Calculated properties

[r²SCAN] MgHgSe₂ in P3m1: mass density = 5.690 g/cc, average nearest-neighbour interatomic distance = 2.615 Å, cell length a = 4.301 Å, c = 13.95 Å, average nearest-neighbor distance at the 4-coordinate Mg site = 2.594 Å
[HSE06] TiSi2O6 in P-31m: calculated electronic band gap = 3.8 eV
[vdW-DF-cx] Bi3AsSe3Te3 in R3m: orientationally averaged effective hole mass (harmonic average) = 0.242 m_0
[HISS] KNa₂BiBr₆ in R3 (remark: without LO-TO splitting): highest-frequency Γ mode without LO–TO splitting = 168 cm^-1
[PBEsol] Rb₃NaI₄ in Cmmm: calculated electronic band gap = 3.6 eV
[r²SCAN0+SOC] Pb₇Se₅Te₂ in R3̄m: calculated direct band gap = 0.750 eV
[PBEsol] Y₂CuAl in Fm3̄m: electronic DOS in a window of about ±0.2 eV centered on the Fermi energy = 0.911 states/eV per atom, mean Fermi speed = 2.450 10⁵ m/s, Hill-averaged shear modulus G_H = 32.24 GPa, E_Hill = 83.81 GPa, elastic constant C11 = 96.64 GPa, elastic constant C12 = 56.39 GPa
[PBEsol] Zr₂Si₂TeSe in P4mm: cell length a = 3.617 Å, c = 8.978 Å, mass density = 6.294 g/cc, average nearest-neighbour interatomic distance = 2.712 Å
[HSE06] HfRhIrSn in F4̄3m: calculated electronic band gap = 0.0 eV
[HISS+SOC] Be₂Si₂BiSb₃ in C2: calculated electronic band gap = 0.7 eV
[PBEsol] K₂TiRuO₆ in Amm2: Debye temperature from elastic wave velocities = 434.3 K
[vdW-DF-cx] Cd2Si2PAs3 in C2: calculated electronic band gap = 0.8 eV
[rev-vdW-DF2] AlB2-type hafnium diboride: volume per atom = 10 Å^3/atom; vs experiment: volume = 9.90 Å³/atom (diffraction)
[HSE06] 10H-zinc sulfide, +0.75% biaxial strain in the (11-20) plane: calculated direct band gap = 3.308 eV; vs experiment: unstrained ZnS (zincblende, F-43m): band gap = 3.7 eV (300 K)
[r²SCAN+D3(BJ)] potassium nitrate (KNO₃) in R3m, +1% biaxial strain in the (10-10) plane, other dimensions held (remark: doubtful): orientationally averaged effective hole mass (harmonic average) = 3.462 m_0
[r²SCAN] TiCu₂Al in P2/m: electronic DOS in a window of about ±0.2 eV centered on the Fermi energy = 0.798 states/eV per atom, mean Fermi speed = 3.272 10⁵ m/s, Drude plasma energy ħω_p averaged over directions = 4.606 eV, ρ_0λ averaged over transport directions = 9.555 10⁻¹⁶ Ω m²
[MACE-MPA-0 (machine-learned potential)] NbOsSb in F4̄3m: enthalpy of formation = -0.2 eV atom⁻¹
[r²SCAN] YCd₂SbO₆ in R3, +1.5% shear strain between [0001] and [11-20]: calculated electronic band gap = 2.5 eV
[LAK] InGaAl₂N₃As in Pm: electronic DOS in a window of about ±0.4 eV centered on the Fermi energy = 0.072 states/eV per atom
[LDA] IrCu in Pm-3m: bulk modulus = 290 GPa
[PET-OMat-S (machine-learned potential)] RbNaZn₂As₂ in P3̄m1: elastic constant C44 = 12.77 GPa, polycrystalline Poisson's ratio ν (Hill average) = 0.210, longitudinal sound speed in the polycrystalline material = 3.866 km s⁻¹, shear sound speed (polycrystalline) = 2.342 km s⁻¹, Debye temperature from elastic wave velocities = 260.0 K
[r²SCAN+SOC] CaScCu₂Pb₂ in P3̄m1, +1.5% biaxial strain in the (0001) plane: electronic DOS in a window of about ±0.2 eV centered on the Fermi energy = 0.396 states/eV per atom, average of the two in-plane principal stresses (tension taken as positive) = 1.841 GPa
[HSE06] CsLaIn₂I₆ in R3, +0.8% biaxial strain in the (0001) plane: calculated electronic band gap = 3.1 eV
[HSE06] PtNi₂Al₃ in P4/mmm: calculated electronic band gap = 0.0 eV
[PBEsol] tin carbide (SnC) in P3m1, +1.6% biaxial strain in the (0001) plane: calculated direct band gap = 0.665 eV
[GFN1-xTB (tight binding)] Sn₂Si₃Ge₃ in Pm, +2% uniaxial strain along [001], other dimensions held (remark: without LO-TO splitting): highest-frequency Γ mode without LO–TO splitting = 354 cm^-1
[BEEF-vdW] MgHgZn2Se4 in P3m1: orientationally averaged effective hole mass (harmonic average) = 0.188 m_0, Hill-averaged shear modulus G_H = 17.86 GPa, E_Hill = 47.39 GPa, elastic constant C11 = 69.11 GPa, elastic constant C12 = 34.89 GPa
[r²SCAN] AgSnSb in F4̄3m, +2.25% uniaxial strain along [001]: calculated electronic band gap = 0.0 eV
[PBEsol] Hf₂MoNi in P4/mmm, on the lattice of Hf2MoPd (remark: doubtful: differences from other cells or methods may come from unequal k-meshes, smearings or other settings): frequency of the lowest Γ-point optical mode (negative values denote imaginary frequencies) = 71.14 cm^-1
[PBEsol] Ge₅C₃ in Cm: enthalpy of formation = 0.6 eV atom⁻¹
[r²SCAN] Hf₄RhZn in P4/mmm: mass density = 12.80 g/cc, average nearest-neighbour interatomic distance = 2.860 Å, cell length a = 3.250 Å, c = 10.84 Å, average nearest-neighbor distance at the 12-coordinate Zn site = 3.014 Å
[LDA] YCu₂Pb in Fm3̄m: electronic DOS in a window of about ±0.2 eV centered on the Fermi energy = 0.316 states/eV per atom, mean Fermi speed = 8.828 10⁵ m/s, Hill-averaged shear modulus G_H = 34.26 GPa, E_Hill = 91.78 GPa, elastic constant C11 = 126.7 GPa, elastic constant C12 = 79.52 GPa